PBE gives GeNbO<sub>4</sub> (R-3m, no. 166) a density of electronic states g(E) within roughly 0.2 eV on either side of the Fermi level of 0.271 states/eV per atom. GFN1-xTB (tight binding) predicts that Nb<sub>2</sub>Ti<sub>5</sub>C<sub>3</sub>N<sub>4</sub> (R3m, no. 160) (P = 8 GPa) has an atomic volume of 8.6 Å3/atom. optB88-vdW predicts that 1T-TaS<sub>2</sub> has an atomic volume of 19.4 Å3/atom. Measurements on TaS2 (Fmm2) find a volume of 35.06 Å³/atom (diffraction). PBEsol gives ordered Sn<sub>0.375</sub>Ge<sub>0.625</sub> (Pm, no. 6) an a of 7.340 angstrom, a length of lattice vector b of 4.244 angstrom, a lattice parameter c of 13.91 angstrom, a density of 5.512 g/cc, a ⟨d<sub>NN</sub>⟩ of 2.565 angstrom and a β angle of the conventional unit cell of 90.06 deg. PBEsol predicts that NaCl-type LaS (P = 3 GPa) has an a of 5.744 angstrom, a density of 5.993 g/cc, a ⟨d<sub>NN</sub>⟩ of 2.872 angstrom, a d<sub>min</sub>(La–first shell) of 2.872 angstrom, a maximum first-shell La–neighbour separation r<sub>max</sub> of 2.872 angstrom and a change in cell volume of -3.073 %. As measured, LaS (Fm-3m) at ambient pressure has a = 5.85 Å. As measured, LaS (cubic, Fm-3m) at ambient pressure has a density of 5.75 g/cm³. LDA gives SnTiO2Te (Pmm2) an atomic volume of 19.1 Å3/atom. LDA predicts that FeCr<sub>2</sub>Se<sub>4</sub> (iron chromium selenide) (C2/m, no. 12) (biaxial ε<sub>∥</sub> = +1.5%, (010) plane) has a maximum first-shell Se–neighbour separation r<sub>max</sub> of 2.573 angstrom and a lattice strain perpendicular to the (010) planes of -1.429 %. SevenNet-0 (machine-learned potential) gives ordered Mg<sub>0.25</sub>Cd<sub>0.125</sub>Zn<sub>0.625</sub>O (R3m, no. 160) (biaxial ε<sub>∥</sub> = -0.75%, (0001) plane) an energy relative to the unstrained structure of 0.935 meV per atom and an average in-plane stress (tensile positive) of -1.559 GPa. rev-vdW-DF2 predicts that Al<sub>2</sub>NP (P-3m1, no. 164) has a density of electronic states g(E) within roughly 0.2 eV on either side of the Fermi level of 0.302 states/eV per atom and an average v<sub>F</sub> of 9.671 10⁵ m/s. LDA gives 24R-SiC (R3m, no. 160) (P = 3 GPa) a change in cell volume of -1.276 %. SevenNet-0 (machine-learned potential) gives SbNbO<sub>4</sub> (P2<sub>1</sub>/c, no. 14) an enthalpy of formation of -2.08 eV/atom. LDA predicts that a sheet of FeCoO<sub>4</sub> (iron cobalt oxide) (biaxially strained in plane by +1%) has a ⟨d<sub>NN</sub>⟩ of 1.838 angstrom, a vertical distance between the top and bottom atoms of 1.835 angstrom, a d<sub>min</sub>(O–first shell) of 1.829 angstrom and a maximum first-shell O–neighbour separation r<sub>max</sub> of 1.850 angstrom. r2SCAN gives B1 ZnS an atomic volume of 16.2 Å3/atom. Measurements on ZnS (4-layer polytype, P63mc) find a volume of 19.81 Å³/atom (diffraction). r2SCAN predicts that the potassium lithium manganese fluoride KLiMnF4 (P6_3) has a max. atomic spin moment m<sub>s</sub> of 4.540 μ_B. PBEsol gives Al<sub>7</sub>PAs<sub>6</sub> (R3, no. 146) (remark: without LO-TO splitting) a highest optical phonon frequency at Γ of 407 1/cm. PBE predicts that SnWO<sub>5</sub> (tin tungsten oxide) (Pm, no. 6) (ε_[001] = -1.2%, uniaxial) (remark: doubtful) has a hole effective mass m<sub>h</sub>* harmonically averaged over directions of 2.132 m_e. MACE-MPA-0 (machine-learned potential) gives the Nd-Fe-Ni compound NdFeNi<sub>4</sub> (P-6m2, no. 187) ([0001] axis strained by -3.6%, remaining dimensions unchanged) an energy relative to the unstrained structure of 16.36 meV per atom and a σ<sub>uniaxial</sub> (tensile > 0) of -10.59 GPa. LDA predicts that MoP (molybdenum phosphide) (P-6m2, no. 187) (P = 10 GPa) has a density of electronic states g(E) within roughly 0.2 eV on either side of the Fermi level of 0.345 states/eV per atom and an average v<sub>F</sub> of 6.857 10⁵ m/s. PBEsol gives KF (potassium fluoride) (Fm-3m, no. 225) an atomic volume of 18.6 Å3/atom. In experiments on it, the volume is 19.11 Å³/atom (diffraction). PBE predicts that InGaN2 (P3m1) has an atomic volume of 13.9 Å3/atom. r2SCAN gives TiNbInC (titanium niobium indium carbide) (P6<sub>3</sub>mc, no. 186) a density of electronic states g(E) within roughly 0.2 eV on either side of the Fermi level of 0.320 states/eV per atom. revPBE predicts that bcc Mo has a density of electronic states g(E) within roughly 0.2 eV on either side of the Fermi level of 0.634 states/eV per atom, an average v<sub>F</sub> of 7.704 10⁵ m/s, a G<sub>H</sub> of 117.0 GPa, an E<sub>VRH</sub> of 303.7 GPa, a second-order elastic constant C<sub>11</sub> of 446.3 GPa and a second-order elastic constant C<sub>12</sub> of 152.9 GPa. As measured, Mo (Im-3m) has a shear modulus of 126 GPa (bcc), a Young's modulus of 330 GPa (bcc), a C11 of 440.8 GPa (bcc, single crystal, 298 K) and a C12 of 176 GPa (single crystal, 293 K, ultrasonic). r2SCAN gives AlTaO4 (Pbcn) a theoretical direct band gap of 3.961 eV. MACE-MPA-0 (machine-learned potential) gives PtPdNi<sub>2</sub>Ge<sub>4</sub> (platinum palladium nickel germanide) (Pm, no. 6) (biaxial ε<sub>∥</sub> = +2.4%, (001) plane) an energy relative to the unstrained structure of 8.452 meV per atom and an average in-plane stress (tensile positive) of 3.595 GPa. TPSS gives the W-Mo compound WMo<sub>2</sub> (Fmmm, no. 69) a theoretical E<sub>g</sub> of 0.00 eV. r2SCAN predicts that TiSiO4 (P2) (-3.6% uniaxial strain along [010], other dimensions held) has a ⟨d<sub>NN</sub>⟩ of 1.676 angstrom, a d<sub>min</sub>(O–first shell) of 1.607 angstrom and a maximum first-shell O–neighbour separation r<sub>max</sub> of 1.818 angstrom. GFN1-xTB (tight binding) predicts that SnSi<sub>5</sub>C<sub>6</sub> (P3m1, no. 156) (biaxial ε<sub>∥</sub> = -1.2%, (0001) plane) has a hole effective mass m<sub>h</sub>* harmonically averaged over directions of 1.176 m_e, an energy relative to the unstrained structure of 5.241 meV per atom and an average in-plane stress (tensile positive) of -6.155 GPa. PBE predicts that the Fe-Co-Pd compound Fe<sub>2</sub>CoPd (P4mm, no. 99) (in the Fe<sub>2</sub>CoNi lattice) has a total magnetic moment per atom of 1.87 μ_B/atom. HSE06@PBE predicts that ordered Cd<sub>0.5</sub>Zn<sub>0.5</sub>Cl<sub>2</sub> (I-4, no. 82) has a theoretical direct band gap of 5.015 eV. PBEsol gives CdZnTe2 (P3m1) a G<sub>H</sub> of 17.54 GPa, an E<sub>VRH</sub> of 46.52 GPa, a second-order elastic constant C<sub>11</sub> of 67.46 GPa, a second-order elastic constant C<sub>12</sub> of 33.90 GPa and a second-order elastic constant C<sub>13</sub> of 28.31 GPa. PBEsol gives ordered Ga<sub>0.5</sub>Sc<sub>0.5</sub>N (P-4m2, no. 115) an atomic volume of 12.8 Å3/atom. LDA gives ordered Mg<sub>0.25</sub>Cd<sub>0.5</sub>Zn<sub>0.25</sub>Se (R3m, no. 160) (remark: doubtful: the cell isn't fully relaxed) a hole effective mass m<sub>h</sub>* harmonically averaged over directions of 0.201 m_e.